We ran GW (G0W0 from PBE) on wurtzite copper monochloride in P6_3mc and found that its theoretical minimum direct band gap is 1.282 eV. Experimentally, CuCl (F-43m) has a band gap of 3.4 eV (4 K). We ran HSE06@PBE on a 2D sheet of SnPbSSe and found that its theoretical minimum direct band gap is 1.788 eV. We ran HSE06@PBE on HfGe5N8 in I-4 and found that its theoretical minimum direct band gap is 2.752 eV. We ran GGA-PBEsol on sodium metathioborate (NaBS2) in P2_1/c and found that its theoretical minimum direct band gap is 2.007 eV. We ran r2SCAN+D3(BJ) on a sheet of Bi2Te2Se and found that its theoretical minimum direct band gap is 1.474 eV. We ran GGA-PBE on GaAlN2 in Cm (+2% biaxial strain in the (010) plane, other dimensions held) and found that its theoretical minimum direct band gap is 2.439 eV. When lanthanum yttriate (LaYO3) in P3m1 is calculated with GW (G0W0 from PBE), the theoretical minimum direct band gap is 6.284 eV. We ran BLYP on scandium orthoniobate (ScNbO4) in P-4m2 (at 5 GPa) and found that its theoretical minimum direct band gap is 2.123 eV. As measured, ScNbO4 (monoclinic wolframite-type, P2/c) at ambient pressure has a band gap of 4.8 eV (powder, UV-vis diffuse reflectance). When disodium disilicate (Na2Si2O5) in P4/mmm (+1% biaxial strain in the (100) plane) is calculated with GGA-PBE, the theoretical minimum direct band gap is 2.817 eV. When BaCaZr2O6 in Amm2 is calculated with PBE0@PBE, the theoretical minimum direct band gap is 6.352 eV. We ran PBE+D3(BJ) on defect chalcopyrite zinc gallium sulfide and found that its theoretical minimum direct band gap is 2.425 eV. We ran HSE06@PBE on vacancy-ordered double perovskite Cs2PtBr6 in Fm-3m and found that its theoretical minimum direct band gap is 2.405 eV. Experimentally, it has an optical gap of 1.88 eV (powder). When HfSnO4 in P2_1/m (-0.5% biaxial strain in the (010) plane) is calculated with vdW-DF-cx, the theoretical minimum direct band gap is 2.725 eV. We ran HSE on YLuSi2O7 in C2 and found that its theoretical minimum direct band gap is 6.608 eV. When SnSi5 in P2_1/m is calculated with HSE03, the theoretical minimum direct band gap is 0.716 eV. We ran HSE06@PBE on InGaN2 in P-4m2 (+4.5% uniaxial strain along [001]) and found that its theoretical minimum direct band gap is 1.187 eV. Experiment gives In0.5Ga0.5N (alloy, wurtzite, P63mc) a band gap of 1.75 eV (film, 295 K, optical absorption).